r2SCAN meta-GGA run on Ta₆NiGe₂ (P6̄2m) finished: mean atomic volume = 16.5 Å^3/atom
GGA-PBEsol run on Ge₃Si₂C (P3m1) finished: mean atomic volume = 17.9 Å^3/atom
r2SCAN meta-GGA run on CrMo3Fe16Rh4 (P-43m) (remark: doubtful) finished: mean atomic volume = 12.7 Å^3/atom
r2SCAN meta-GGA run on Ge3Si2C3 (Fmm2) finished: mean atomic volume = 13.4 Å^3/atom
r2SCAN meta-GGA run on Sc₄RhAg₃ (P4/mmm) finished: mean atomic volume = 19.0 Å^3/atom
r2SCAN+SOC run on SrCuPtGe₂ (I4̄m2) finished: mean atomic volume = 19.3 Å^3/atom
r2SCAN meta-GGA run on Ti3FeN (Cmcm) finished: mean atomic volume = 12.5 Å^3/atom
GGA-PBEsol run on dinickel boride (Fm3̄m) finished: mean atomic volume = 9.2 Å^3/atom [experiment: Ni2B (I4/mcm): volume = 8.82 Å³/atom (diffraction)]